First-principles data

| formula | space group | case | theory | enthalpy of formation [eV atom⁻¹] | experimental value |
|---|---|---|---|---|---|
| NiAs-type VTe | P6₃/mmc | - | r²SCAN | -0.64 | - |
| OsCs₂O₂Cl₄ | I4/mmm | - | r2SCAN+rVV10 | -1.58 | - |
| AlNaS₂ | P4₃2₁2 | - | r²SCAN | -1.41 | - |
| SrZnC₂O₆ | I4̄2d | - | r²SCAN | -1.98 | - |
| NbI3Br | P21/c | - | r2SCAN+rVV10 | -0.67 | - |
| MoFeO₄Br | P4/nmm | - | r2SCAN+U+rVV10 | -1.59 | - |
| MnCdSi₂O₆ | C2 | - | r2SCAN+U | -2.56 | - |
| Li₂S | P4/nmm | - | r²SCAN | -1.42 | Li2S (Fm-3m): formation enthalpy -440 kJ/mol, or -1.52 eV/atom (298 K, thermochemical tables) |
| ZnNd₂BaO₅ | I4/mcm | - | r²SCAN | -3.04 | - |
| ZnLiNaO₂ | P3m1 | - | r²SCAN | -1.72 | - |
| GaCo₂Lu₂ | Immm | - | r²SCAN | -0.37 | - |
| Ca3Co2O5Br2 | I4/mmm | - | r2SCAN+rVV10 | -2.18 | - |
| CoF₃ | C2/c | - | r2SCAN+U | -2.13 | CoF3 (R-3c): formation enthalpy -187 kcal/mol, or -2.03 eV/atom (single crystal, 298 K) |
| URh2B4 | Immm | no spin | r²SCAN | -0.37 | - |
| Al₈Mn₅ | I4/mmm | - | r²SCAN | -0.18 | Al8Mn5 (R3m): formation enthalpy -40.8 kcal/mol (298 K) |
| BaMo(PO4)2 | C2/m | - | r²SCAN | -2.60 | - |
| V2AlC MAX phase | P63/mmc | - | PBE | -0.53 | formation enthalpy -0.4879 eV/atom (298 K, from measured equilibrium temperature) |
| Ti₂ZrPb₃O₉ | Pmm2 | - | r²SCAN | -2.59 | - |
| BaK₂GeS₄ | Cc | - | PBE | -1.22 | - |
| rock-salt ScSb | Fm-3m | - | r²SCAN | -1.12 | formation enthalpy -224 kJ/mol (298 K, direct synthesis calorimetry) |
| Mn(HCO3)2 | P21/c | - | r2SCAN+U+rVV10 | -1.51 | - |
| Ti2Cd5Al2B2 | P-6m2 | - | r²SCAN | -0.35 | - |
| FeKF₄ | P2₁/c | - | r2SCAN+rVV10 | -2.83 | - |
| Na3Fe2PdO6 | C2/m | - | r2SCAN+U | -1.55 | - |